tetragonal Zr2RuRh5B (I4mm) / DFT-r2SCAN / net spin moment: 0.00 Bohr magnetons per atom
BaTeF6 (P212121), gap: G0W0 / the Bethe-Salpeter equation (on r2SCAN's bands) / Eb^BSE (lowest singlet exciton): 1.749 eV / energy separation from S1 to the first bright excitonic state: 159 meV / offset above S1 of the lowest singlet exciton that is not optically dark: 146 meV / total oscillator strength f_tot of the first bright exciton: 0.81 per nm³ / polarization-maximized oscillator strength of the lowest bright excitonic transition: 2.4 per nm³ / singlet–triplet energy gap ΔEST: 1007.7 meV
Hf3TeSe5 (P31m), start: r²SCAN, carriers: electrons / G0W0 from r2SCAN, with spin-orbit coupling where it matters, averaged at 300 K, over all directions / average electron effective mass me* from G0W0: 0.53 m0
wurtzite ZnO (P63mc) / DFT-HSE06 / calculated bandgap: 2.51 eV [measured: band gap 3.37 eV (wurtzite, bulk)]
rhombohedral Al3O3N (R-3m) / DFT-HSE06 / calculated Eg^dir: 5.86 eV
rhombohedral Sc2SeS2 (R-3m) / HSE06+D3 / calculated Eg^dir: 3.24 eV / mass per unit volume: 3.64 g/cc / energy above the convex hull of competing phases: 82 meV per atom
tetragonal Ag2InAlTe4 (I-4), temperature: 600, bands: hse06, carriers: holes, doping: 19 / r2SCAN's bands fitted to HSE06's (with spin-orbit coupling) / HSE06+SOC band gap of the bands used: 1.28 eV
tetragonal Ga5Sb4P (I-4), temperature: 300 / DFT-r2SCAN / lattice contribution to the thermal conductivity at room temperature, maximized over direction (Boltzmann equation, r2SCAN functional): 18.60 W m-1 K-1 / Tr(κL)/3 of the isotopically pure material at room temperature (BTE, r2SCAN functional): 18.82 W m-1 K-1 / r2SCAN BTE 4ph share of heat-carrying phonon scattering at room temperature: 9.6 % / Λ at κ_cum/κL = 0.5 (r2SCAN phonon BTE, 300 K): 389.8 nm / κph,a (300 K, r2SCAN BTE): 18.60 W m-1 K-1 / lattice thermal conductivity along the b axis at room temperature (BTE, r2SCAN): 18.60 W m-1 K-1
monoclinic Ca11Si2N10 (Cm), spin polarisation off / DFT-r2SCAN / ΔHf: -1.08 eV atom⁻¹
AgCd2InSb4 (Pc), (100) surface / DFT-r2SCAN / γ_surf: 0.38 J/m2
TaMo (P4/nmm) / DFT-r2SCAN / shear modulus μ: 98 GPa / elastic modulus: 259 GPa
orthorhombic palladium diarsenide (PdAs2) (Pnnm) / r2SCAN, harmonic / r2SCAN-calculated lowest optical vibrational frequency at Γ (minus sign for imaginary modes): 102 1/cm / r2SCAN maximum zone-center phonon frequency without the nonanalytic correction: 254 1/cm / lowest phonon frequency at cell-doubling wave vectors from r2SCAN (negative values denote imaginary modes): 64 1/cm / frequency of the most unstable phonon mode from r2SCAN (negative, or 0 if all modes are stable): 0 1/cm / maximum phonon wavenumber at the r2SCAN level: 266 1/cm / ⟨ωph⟩ (r2SCAN): 179 1/cm
triclinic potassium pentavanadate (K3V5O14) (P-1) / r2SCAN+rVV10 / volume: 14.2 Å³ per atom [measured: K3V5O14 (P31m): volume 14.72 Å³/atom (100 K, diffraction)]
(1 1 0)-oriented tetragonal YPtSi3 surface (I4mm) / DFT-r2SCAN / γ_surf: 1.12 J/m2
orthorhombic aluminum sulfide (Al2S3) (Pnma) / DFT-r2SCAN / κph,a (300 K, r2SCAN BTE): 5.33 W m-1 K-1 / lattice thermal conductivity along the b axis at room temperature (BTE, r2SCAN): 15.11 W m-1 K-1 / c-axis lattice thermal conductivity at room temperature from the Boltzmann transport equation with r2SCAN: 5.66 W m-1 K-1 / Λ at κ_cum/κL = 0.5 (r2SCAN phonon BTE, 300 K): 49.9 nm / Tr(κL)/3 of the isotopically pure material at room temperature (BTE, r2SCAN functional): 8.74 W m-1 K-1 / r2SCAN BTE 4ph share of heat-carrying phonon scattering at room temperature: 4.4 %
rhombohedral Y8Ir13Cu3 (R-3m) / DFT-r2SCAN / calculated bandgap: 0.00 eV
orthorhombic strontium metatantalate (SrTa2O6) (Amm2) / DFT-r2SCAN / mass per unit volume: 7.35 g/cc / energy above the convex hull of competing phases: 41 meV per atom / atomization energy per atom: 7.12 eV atom⁻¹
Tl2Ni2O7 (C2), (11-1) surface, no spin / r2SCAN+U (remark: may be polar) / γ_surf: 0.90 J/m2
anatase hafnium oxide / DD-r2SCANH with spin-orbit coupling / offset of the lowest direct gap above the band gap computed with DD-r²SCANH: 0.23 eV
O1-nickel dioxide / r2SCAN+U / volume: 10.3 Å³ per atom
tetragonal Zn2SnSi2As2Se (P-4m2) / DFT-HSE06 / calculated Eg^dir: 0.08 eV
(1 0 0)-oriented tetragonal SrCa2PbSe4 surface (P4/mmm) / DFT-r2SCAN / γ_surf: 0.36 J/m2
orthorhombic BaIn4Se7 (Pmn21), temperature: 300 / DFT-r2SCAN / c-axis lattice thermal conductivity at room temperature from the Boltzmann transport equation with r2SCAN: 0.40 W m-1 K-1
Ti4C3N (R-3m) / DFT-r2SCAN / r2SCAN resistivity of a square wire of width 8 nm at room temperature, including any spin-orbit correction: 30.3 uOhm cm / Drude relaxation time at room temperature (r2SCAN, with any spin-orbit correction): 18.1 fs / r2SCAN Ziman electron-phonon resistivity at 77 K, SOC-corrected where applicable: 0.58 uOhm cm / ωp (r2SCAN + SOC correction, if any): 4.42 eV / phonon-limited TCR at room temperature (r2SCAN, including any SOC correction): 0.522 % per K / resistivity anisotropy ρ_max/ρ_min: 1.67
cubic MgPtBe4 (F-43m) / DFT-HSE06 / calculated bandgap: 0.56 eV
(21-30)-oriented hexagonal Ga3AlN4 surface (P63mc) / DFT-r2SCAN / γ_surf: 2.06 J/m2
rhombohedral NiMn(CO3)2 (R-3) / r2SCAN+U / highest magnetic moment on any atom: 4.31 μ_B / net magnetization: 0.36 T / energy of the lowest non-ferromagnetic order relative to the ferromagnetic state: -10 meV per magnetic atom
BaGa(BO3)F2 (P63/m), temperature: 300 / Boltzmann equation in PET-MAD, on a structure that the potential relaxed and DFT didn't / off-diagonal share of the lattice thermal conductivity at room temperature in an MLIP-based BTE calculation: 8.00 % / relative contribution of four-phonon processes to the scattering of heat-carrying modes at room temperature, from the Boltzmann transport equation with a machine-learned potential: 10.0 % / phonon mean free path at 50% cumulative lattice thermal conductivity at room temperature (BTE, machine-learning potential): 17.3 nm / lattice thermal conductivity along the a axis at room temperature from the Boltzmann transport equation with a machine learning interatomic potential: 2.42 W m-1 K-1 / κ_lat along the b axis at room temperature from the phonon Boltzmann equation with a machine-learned potential: 2.42 W m-1 K-1 / phonon thermal conductivity along the c axis at room temperature from the BTE with an ML potential: 2.53 W m-1 K-1
(1 1 0)-oriented cubic Sm4MgRh surface (F-43m) / DFT-r2SCAN / γ_surf: 1.10 J/m2
Au5Sn (R32) / isotropic Eliashberg theory in r2SCAN / Tc (iso. Eliashberg, r2SCAN): 0.8 K [measured: superconducting temperature 1.1 K]
hexagonal Zr2BeGeTe (P-6m2) / r2SCAN+rVV10 / mass per unit volume: 6.96 g/cc / energy above the convex hull of competing phases: -26 meV per atom / atomization energy per atom: 5.38 eV atom⁻¹ / D(EF): 0.20 per eV per atom
alpha-Ga4GeO8 / Boltzmann equation in the hybrid HSE06 / relative coherence contribution to the lattice thermal conductivity at room temperature (BTE, HSE06): 2.58 % / κL,max/κL,min at room temperature (HSE06, BTE): 2.41 / lowest principal lattice thermal conductivity (LTC) at room temperature from an HSE06 phonon BTE calculation: 9.18 W m-1 K-1 / mean relative phonon linewidth at room temperature (HSE06): 1.5 % / average lattice thermal conductivity at room temperature from the Boltzmann transport equation (HSE06): 14.91 W m-1 K-1